Calculated properties

CrMoCN [P-6m2], (11-20) face, d_slab = 5.5 Å; r²SCAN (remark: doubtful); work function Φ: 4.2 eV
Co2PtPdSi2 [P-4m2]; WC (remark: doubtful: it includes the strain energy of another functional's geometry); enthalpy of formation: -0.4 eV per atom
Ba3Sr [Fm-3m]; r²SCAN; DOS near EF (about ±0.4 eV): 1.462 states/eV per atom; G_VRH: 5.59 GPa; modulus of elasticity (Hill average): 13.90 GPa; alloy formation energy referenced to the Im-3m phases of barium and strontium: 1.745 meV atom⁻¹; ν_VRH: 0.243; speed of sound (longitudinal, polycrystalline): 2.231 km s⁻¹
rosiaite (PbSb2O6), neutral O vacancy (VO), 27-atom simulation cell, with respect to the elemental phases; MACE-MPA-0 (machine-learned potential); E_form: 3.8 eV
CdSiBi2 [I-42d], (110) face, d_slab = 11.5 Å; PBEsol; surface energy σ: 0.4 J/m²
MnZnS2 [P4/mmm]; PET-OMat-S (machine-learned potential); average volume per atom: 17 Å3/atom
GaAlSb2 [R3m], (11-20) face, d_slab = 6.6 Å; PET-OMat-S (machine-learned potential); surface energy σ: 0.5 J/m²
Y2O3 [Pbcn]; MACE-MPA-0 (machine-learned potential); average volume per atom: 14 Å3/atom; vs measured: Y2O3 (Ia-3): volume = 14.91 Å³/atom (diffraction)
CaBe2Ge2 [P4/nmm], (100) face, d_slab = 12.1 Å; PBE; surface energy σ: 0.9 J/m²
Ti2AlGaO6 [R3]; MACE-MPA-0 (machine-learned potential); G_VRH: 68.09 GPa; modulus of elasticity (Hill average): 181.4 GPa; highest Gamma-point phonon wavenumber of the calculated cell: 587.3 1/cm; enthalpy of mixing ΔH_mix from the R3c end members TiAlO3 and TiGaO3: 6.077 meV atom⁻¹
Mg2CdAg3 [P-3m1]; optB88-vdW; DOS near EF (about ±0.4 eV): 0.273 states/eV per atom
WSeS [C2/m], nanosheet, thickness of 4 layers; HSE06@PBE; electron affinity χ: 3.5 eV